Simulation summary

Au₅Sb (R32) by PBE+D3(BJ) (remark: doubtful: it includes the strain energy of another functional's geometry) -> ΔEf 0.04 eV/atom
germanium monosulfide, 2D sheet, uniaxial strain εyy = -1.2%, y in-plane and ⊥ shortest lattice vector by PBE -> calculated minimum direct energy gap 1.474 eV
RhCo (P6̄m2), +3% (0001) biaxial strain by rev-vdW-DF2 -> cell volume per atom 13.0 Å³ per atom
WMoS₂Se₂ (P6̄m2), +1% (0001) biaxial strain by LDA -> calculated minimum direct energy gap 0.600 eV [observed: WMoS2Se2 (alloy, P63/mmc): optical gap 1.74 eV (nanostructure, UV-Vis absorbance)]
AgCo₅Sn₂ (Pm) by LDA -> cell volume per atom 12.8 Å³ per atom
HgSbS₂ (R3̄m) by PBEsol -> DOS within ~0.2 eV of EF 0.483 states/eV per atom, average Fermi velocity 6.754 10⁵ m/s
hexagonal La2O3 (P-3m1) by r2SCAN -> calculated minimum direct energy gap 4.363 eV [observed: La2O3 (C-form, Ia-3): optical gap 5.6 eV (film, onset of strong absorption, UV absorption edge)]
Pt₄GeV (P6̄m2), -2.4% (0001) biaxial strain by PBEsol -> net magnetic moment μ 0.21 μB/atom
ZnGeBr₆, 2D sheet by PBEsol -> valence band maximum below the vacuum level 6.88 eV
CrBiO4 (Cmcm) by SevenNet-0 (machine-learned potential) -> cell volume per atom 13.2 Å³ per atom
SnSi₂Ge₃ (P3m1), +0.5% [0001] uniaxial strain by r2SCAN -> cell volume per atom 23.7 Å³ per atom
YIn₂N₃ (P3̄m1) by PBE -> Hill-averaged shear modulus GH 83.74 GPa, Young's modulus (Voigt–Reuss–Hill average) 213.1 GPa, C11 298.2 GPa, C12 97.54 GPa, C13 80.28 GPa
Zr2TiSnS8 (C2/m), C2/m order with 33% unlike pairs by PET-OMat-S+D3(BJ) (machine-learned potential) -> cell volume per atom 21.8 Å³ per atom
ordered InP₀.₅As₀.₅ (P4̄m2), [110], [001] shear strain component = +3% by PBE -> strain energy per atom 2.696 meV atom⁻¹, shear component of the stress tensor 1.058 GPa
SrZrPt₄ (F4̄3m) by PET-OMat-S (machine-learned potential) -> cell volume per atom 18.9 Å³ per atom
galena (lead(II) sulfide), -1.5% (001) biaxial strain by optB86b-vdW -> cell volume per atom 25.7 Å³ per atom [observed: unstrained PbS (Fm-3m): volume 26.15 Å³/atom (diffraction)]